With HSE06, we obtain for Hf7NbRh2Zn2 (I4/mmm, #139) (widely separated impurity pair) (remark: doubtful: it includes the strain energy of another functional's geometry) a defect pairing energy (negative when pairing is favourable) of -0.003 eV.
Calculations on a neutral Mg interstitial (Mg_{i}) in ordered Mg0.4Cd0.6S0.8Te0.2 (R3m, #160) (40-atom simulation cell, with respect to the elemental phases) with optB88-vdW (remark: doubtful: it includes the strain energy of another functional's geometry) yield a defect formation enthalpy ΔHf of 2.31 eV.
With LDA, we obtain for a Br-for-Se substitution (Br_{Se}) in CuIn2AsSe2 (I-4m2, #119) (on 1 of 10 sublattice sites) (remark: doubtful: it includes the strain energy of another functional's geometry) an energy of substitution of 0.32 eV.
With r²SCAN, we obtain for Tl2PtCl6 (thallous chloroplatinate) (Fm-3m, #225) a lattice parameter along the a axis of 9.845 Å. Measurements on Tl2PtCl6 (Fm-3m) find a = 9.779 Å (298 K, X-ray powder diffraction).
Calculations on InRhBr6 (C2, #5) with optB86b-vdW (remark: doubtful) yield a reciprocal of the direction-averaged inverse hole effective mass of 2.069 m₀.
With HISS, we obtain for the (1 0 0) surface plane of GaAlBAs3 (Imm2, #44) (3.8 Å thick layer) an ionisation energy of 5.68 eV.
With HSE06, we obtain for the (11-20) surface plane of VNbCSn (P-6m2, #187) (6.3 Å thick layer) a work function φ of 3.93 eV.
With PET-OMat-S (machine-learned potential), we obtain for the (1 0 0) surface plane of ZrIn2Al (I4/mmm, #139) (8.2 Å thick layer) a γ_surf of 1.17 J/m².